Q: What does HSE06@PBE give for LaAlY2O6 (space group P3m1)?
A: The calculated smallest direct gap is 4.573 eV.

Task: estimate the DFT (PBEsol) result for the yttrium manganese oxide Y₂Mn₂O₇ (space group Fd3̄m).
Answer: mean electron effective mass 0.86 electron masses

Q: What does r2SCAN+rVV10 give for Ga₂SeS (space group P3m1) (-3% biaxial strain in the (0001) plane) (remark: doubtful)?
A: The mean electron effective mass is 0.48 electron masses.

Q: What does SevenNet-l3i5+D3(BJ) (machine-learned potential) give for PbGeSi₂O₈ (space group C2)?
A: The lowest optical phonon at the zone centre (negative if imaginary) is 66.23 cm⁻¹.

Task: estimate the rVV10 result for Cu₃GeO₄ (space group Cm).
Answer: density of states within about 0.2 eV of the Fermi level 0.703 states/eV per atom, spin polarisation near the Fermi level -3.42 % and largest spin moment on one atom 0.384 μB

Q: What does PBE+U give for the lithium manganese oxide Li₆Mn₅O₁₂ (space group C2)?
A: The calculated gap between filled and empty bands at the mesh's k-points, which can be wider than the band gap (0 if under 0.1 eV) is 0.53 eV.

Task: estimate the DFT (PBE) result for the magnesium zinc oxide MgZn₃O₄ (space group I4̄2m) (remark: without LO-TO splitting).
Answer: highest zone-center phonon frequency 515 cm⁻¹

Task: estimate the DFT (PBE) result for scheelite LaNbO₄ (-0.75% biaxial strain in the (001) plane) (remark: doubtful).
Answer: hole mass (harmonic mean over directions) 2.169 m_e

Task: estimate the DFT (r2SCAN) result for stannite-type Cu₂CoSnSe₄ (+2.4% biaxial strain in the (110) plane, other dimensions held).
Answer: net magnetic moment 0.35 μB per atom

Q: What does PBE0@PBE give for Ge₂SiN₄ (space group P2₁/m) (-2.4% biaxial strain in the (010) plane)?
A: The calculated smallest direct gap is 5.265 eV.

Q: What does DFT (PBE) give for the Fe-Co-Pt compound Fe₂Co₃Pt₃ (space group P4̄m2) (-1.6% biaxial strain in the (001) plane)?
A: The strain normal to the (001) plane is 1.806 %.

Q: What does DFT (r2SCAN) give for the copper chromium vanadium oxide CuCrV₃O₁₀ (space group C2/m)?
A: The largest spin moment on one atom is 2.310 μB.

Q: What does DFT (PBE) give for the tungsten molybdenum oxide W₃MoO₁₂ (space group Pmm2) (+1.6% uniaxial strain along [010])?
A: The volume is 14.4 Å³ per atom.

Task: estimate the rigid-ion Morse (force field) result for the barium zirconium titanium oxide Ba₂ZrTiO₆ (space group Fm3̄m) (+3% biaxial strain in the (001) plane).
Answer: volume 14.2 Å³ per atom

Q: What does DFT (PBEsol) give for Ge₃Si (space group P6̄m2) (+2% uniaxial strain along [0001], other dimensions held) (remark: without LO-TO splitting)?
A: The highest zone-center phonon frequency is 436 cm⁻¹.

Task: estimate the SevenNet-0 (machine-learned potential) result for NbZrCN (space group R3m).
Answer: formation energy -1.06 eV per atom

Task: estimate the MACE-MPA-0 (machine-learned potential) result for the ruthenium manganese oxide RuMn₃O₈ (space group Pm) (+1.6% uniaxial strain along [100], other dimensions held) (remark: not the ground state).
Answer: energy relative to the unstrained cell 0.843 meV/atom and uniaxial stress, positive in tension 1.465 GPa

When unstrained BN (hexagonal, AA' stacking, P63/mmc) is measured, the highest zone-centre phonon is 1367 cm⁻¹ (infrared spectroscopy).
Q: What does DFT (PBEsol) give for w-BN (space group P63mc) (-1.5% biaxial strain in the (0001) plane) (remark: without LO-TO splitting)?
A: The highest zone-center phonon frequency is 1139 cm⁻¹.

Q: What does DFT (LDA) give for the silver gallium oxide AgGaO₂ (space group P3m1)?
A: The mean Fermi velocity is 1.351 10⁵ m/s.

Q: What does DFT (PBE) give for the indium gallium aluminum nitride InGa₃Al₂N₆ (space group P4̄m2)?
A: The bulk modulus is 169 GPa.

Q: What does DFT (PBE) give for Tl3Cl2Br (space group P-6m2)?
A: The lattice constant a is 4.521 Å, the lattice constant c is 12.15 Å, the density is 5.899 g/cm³ and the mean distance to the nearest neighbour is 3.285 Å.

Task: estimate the r2SCAN+SOC result for the W-Mo compound WMo (space group Cmmm) (+4.5% shear strain between [100] and [001]).
Answer: density of states within about 0.2 eV of the Fermi level 0.462 states/eV per atom

Task: estimate the DFT (r2SCAN) result for the molybdenum tantalum sulfide Mo₃TaS₈ (space group P6̄m2) (remark: doubtful).
Answer: density of states within about 0.4 eV of the Fermi level 0.167 states/eV per atom

Task: estimate the hybrid DFT (HSE06) result for a sheet of MoSeTe.
Answer: calculated smallest direct gap 1.756 eV

Task: estimate the DFT (PBE) result for the tungsten molybdenum nitride WMoN₂ (space group P3̄m1) (+2% biaxial strain in the (0001) plane).
Answer: lattice constant a 2.916 Å, lattice constant c 5.677 Å, density 12.23 g/cm³, mean distance to the nearest neighbour 2.198 Å, shortest distance from Mo to its first shell of neighbours 2.211 Å and longest distance from Mo to its first shell of neighbours 2.211 Å

Task: estimate the DFT (PBE) result for the strontium tin titanium oxide Sr₂SnTiO₆ (space group I4/m).
Answer: formation energy -2.68 eV per atom

Q: What does HSEsol give for the lead cobalt zinc sulfide Pb₂CoZnS₄ (space group P4/mmm) (at 3 GPa)?
A: The net magnetic moment is 0.12 μB per atom.

Q: What does DFT (PBEsol) give for GaAlN2 (space group Pmn21) (remark: without LO-TO splitting)?
A: The highest zone-center phonon frequency is 714 cm⁻¹.

Task: estimate the PET-OMAD-S (machine-learned potential) result for Si2GeSn (space group P3m1) (+1.5% biaxial strain in the (0001) plane).
Answer: lowest optical phonon at the zone centre (negative if imaginary) 60.99 cm⁻¹

Q: What does MACE-MPA-0 (machine-learned potential) give for the hafnium nickel silicide HfNiSi₂ (space group Pmn2₁) (-0.75% uniaxial strain along [100])?
A: The volume is 14.0 Å³ per atom.

Q: What does DFT (PBEsol) give for the scandium aluminum nitride Sc₃AlN₄ (space group Pmmm)?
A: The calculated smallest direct gap is 0.201 eV.

Experimentally, TiO2 (I41/amd) has a band gap of 3.4 eV.
Q: What does DFT (PBEsol) give for the titanium oxide TiO₂ (space group Pnma)?
A: The calculated band gap is 3.09 eV.